Calculated properties

With r²SCAN+rVV10, we obtain for Sn2Ge2SSe3 in Pm, #6 a unit-cell edge length a of 4.538 Å, a b lattice parameter of 3.916 Å, a lattice parameter c of 11.17 Å, a density of 5.452 g cm⁻³, an average distance from each atom to its closest neighbor of 2.608 Å and a ∠(a, c) of the conventional cell of 90.31 °.
Calculations on Cs2AgTaSe4 in Fddd, #70 with GGA-PBEsol yield a unit-cell edge length a of 6.034 Å, a b lattice parameter of 14.45 Å, a lattice parameter c of 25.06 Å, a density of 5.291 g cm⁻³, an average distance from each atom to its closest neighbor of 2.737 Å and a shortest Ag–neighbor distance in the first coordination shell of 2.613 Å.
Calculations on kesterite-type CZTSe with r2SCAN meta-GGA yield a unit-cell edge length a of 5.699 Å, a lattice parameter c of 11.38 Å, a density of 5.634 g cm⁻³, an average distance from each atom to its closest neighbor of 2.440 Å, a shortest Cu–neighbor distance in the first coordination shell of 2.411 Å and a longest center-to-vertex distance in the Cu coordination polyhedron of 2.416 Å. In the lab, Cu2ZnSnSe4 (I-4) shows a = 5.677, c = 11.338 Å (kesterite, X-ray diffraction) and a density of 5.68 g/cm³ (tetragonal).
With r2SCAN meta-GGA, we obtain for discandium carbide (Sc2C) in R-3m, #166 a unit-cell edge length a of 3.335 Å, a lattice parameter c of 16.56 Å, a density of 3.183 g cm⁻³, an average distance from each atom to its closest neighbor of 2.285 Å and an avg. distance from Sc to its 3 NNs of 2.285 Å. Measurements on Sc2C (R-3m) find a = 3.337, c = 16.346 Å (295 K, powder X-ray diffraction).
Calculations on CdZn3S3Te in Cm, #8 (-1.5% uniaxial strain along [100]) with HSE06 hybrid DFT yield a unit-cell edge length a of 14.82 Å, a b lattice parameter of 4.022 Å, a lattice parameter c of 6.996 Å, a density of 4.746 g cm⁻³, an average distance from each atom to its closest neighbor of 2.433 Å and a shortest Te–neighbor distance in the first coordination shell of 2.578 Å.
Calculations on Mg3CdO4 in Cmmm, #65 with r2SCAN meta-GGA yield a unit-cell edge length a of 6.186 Å, a b lattice parameter of 8.719 Å, a lattice parameter c of 3.070 Å, a density of 5.001 g cm⁻³, an average distance from each atom to its closest neighbor of 2.134 Å and an avg. distance from Mg to its 6 NNs of 2.151 Å.
With r2SCAN meta-GGA, we obtain for GeSi4C in Cm, #8 a unit-cell edge length a of 12.06 Å, a b lattice parameter of 3.580 Å, a lattice parameter c of 5.144 Å, a density of 3.250 g cm⁻³, an average distance from each atom to its closest neighbor of 2.088 Å and a ∠(a, c) of the conventional cell of 115.0 °.
Calculations on Sn2GePb5 in Cmm2, #35 (+1% biaxial strain in the (001) plane) with r2SCAN meta-GGA yield a unit-cell edge length a of 9.509 Å, a b lattice parameter of 9.600 Å, a lattice parameter c of 6.652 Å, a density of 7.361 g cm⁻³, an average distance from each atom to its closest neighbor of 2.826 Å and a shortest Ge–neighbor distance in the first coordination shell of 2.732 Å.
With r²SCAN+D3(BJ), we obtain for AlTe in R3m (at 6 GPa) a unit-cell edge length a of 3.932 Å, a lattice parameter c of 24.11 Å, a density of 4.769 g cm⁻³, an average distance from each atom to its closest neighbor of 2.547 Å, a shortest Al–neighbor distance in the first coordination shell of 2.487 Å and a longest center-to-vertex distance in the Al coordination polyhedron of 2.609 Å.
Calculations on zinc-blende CdTe in F-43m with r2SCAN meta-GGA yield a unit-cell edge length a of 6.558 Å, a density of 5.652 g cm⁻³, an average distance from each atom to its closest neighbor of 2.840 Å and an avg. distance from Te to its 4 NNs of 2.840 Å. In experiments on it, a = 6.481 Å (cubic) and the density is 5.86 g/cm³ (300 K).
Calculations on Ca2PtGaO6 in R-3, #148 (at 8 GPa) with r2SCAN meta-GGA yield a unit-cell edge length a of 5.429 Å, a lattice parameter c of 12.72 Å, a density of 6.766 g cm⁻³, an average distance from each atom to its closest neighbor of 2.001 Å, a shortest Ga–neighbor distance in the first coordination shell of 1.933 Å and a longest center-to-vertex distance in the Ga coordination polyhedron of 1.933 Å.
With r2SCAN meta-GGA, we obtain for Hg3PI3 in Pm, #6 a unit-cell edge length a of 7.469 Å, a b lattice parameter of 4.539 Å, a lattice parameter c of 7.510 Å, a density of 6.618 g cm⁻³, an average distance from each atom to its closest neighbor of 2.638 Å and a ∠(a, c) of the conventional cell of 92.72 °.
Calculations on Mg2Cd3S5 in R-3m, #166 (-1% biaxial strain in the (10-10) plane) with r2SCAN meta-GGA yield a unit-cell edge length a of 3.801 Å, a lattice parameter c of 46.01 Å, a density of 4.767 g cm⁻³, an average distance from each atom to its closest neighbor of 2.644 Å, a shortest Mg–neighbor distance in the first coordination shell of 2.610 Å and a longest center-to-vertex distance in the Mg coordination polyhedron of 2.639 Å.
Calculations on CN2OS2 in P212121 with r²SCAN+D3(BJ) (remark: doubtful) yield a unit-cell edge length a of 4.258 Å.
With r2SCAN meta-GGA, we obtain for Li2HgSiS2Se2 in C2 a unit-cell edge length a of 12.48 Å, a b lattice parameter of 5.636 Å, a lattice parameter c of 5.620 Å, a density of 4.340 g cm⁻³, an average distance from each atom to its closest neighbor of 2.300 Å and a ∠(a, c) of the conventional cell of 115.9 °.
Calculations on Sr4NiPtCu2P4 in Imm2 (+1% biaxial strain in the (001) plane) with r2SCAN meta-GGA yield a unit-cell edge length a of 4.075 Å, a b lattice parameter of 17.86 Å, a lattice parameter c of 6.951 Å, a density of 5.614 g cm⁻³, an average distance from each atom to its closest neighbor of 2.586 Å and a shortest P–neighbor distance in the first coordination shell of 2.209 Å.
With r2SCAN meta-GGA, we obtain for HfZrNi4B4 in Cmmm a unit-cell edge length a of 4.833 Å, a b lattice parameter of 8.723 Å, a lattice parameter c of 4.834 Å, a density of 8.925 g cm⁻³, an average distance from each atom to its closest neighbor of 2.082 Å and a shortest B–neighbor distance in the first coordination shell of 1.769 Å.
With r2SCAN meta-GGA, we obtain for Sr2ZnO2Br2 in C2/m, #12 a unit-cell edge length a of 11.50 Å, a b lattice parameter of 4.016 Å, a lattice parameter c of 7.864 Å, a density of 4.669 g cm⁻³, an average distance from each atom to its closest neighbor of 2.365 Å and a ∠(a, c) of the conventional cell of 122.1 °.
Calculations on TaWS3Se in P3m1 with r²SCAN+D3(BJ) yield a unit-cell edge length a of 3.274 Å, a lattice parameter c of 12.50 Å, a density of 7.731 g cm⁻³ and an average distance from each atom to its closest neighbor of 2.455 Å.
With r2SCAN meta-GGA, we obtain for SrZn2Al2 in P4/mmm, #123 a unit-cell edge length a of 4.198 Å, a lattice parameter c of 5.781 Å, a density of 4.438 g cm⁻³ and an average distance from each atom to its closest neighbor of 2.733 Å.
With r2SCAN meta-GGA, we obtain for strontium orthostannate (Sr2SnO4) in P21/m, #11 (at 4 GPa) a unit-cell edge length a of 6.039 Å, a b lattice parameter of 5.920 Å, a lattice parameter c of 6.889 Å, a density of 5.124 g cm⁻³ and an average distance from each atom to its closest neighbor of 2.077 Å.
With r2SCAN meta-GGA, we obtain for Cd3Mg2SeTe4 in I-4m2 a unit-cell edge length a of 4.562 Å, a lattice parameter c of 31.72 Å, a density of 4.906 g cm⁻³, an average distance from each atom to its closest neighbor of 2.761 Å, a shortest Se–neighbor distance in the first coordination shell of 2.631 Å and a longest center-to-vertex distance in the Se coordination polyhedron of 2.631 Å.
With r2SCAN meta-GGA, we obtain for Cu2CdHfSe2Te2 in Fmm2, #42 a unit-cell edge length a of 8.518 Å, a b lattice parameter of 8.576 Å, a lattice parameter c of 11.86 Å, a density of 6.372 g cm⁻³, an average distance from each atom to its closest neighbor of 2.526 Å and a shortest Hf–neighbor distance in the first coordination shell of 2.536 Å.
With r2SCAN meta-GGA, we obtain for Au2Cu2SnSb in I4mm, #107 a unit-cell edge length a of 4.211 Å, a lattice parameter c of 12.48 Å, a density of 11.42 g cm⁻³ and an average distance from each atom to its closest neighbor of 2.688 Å.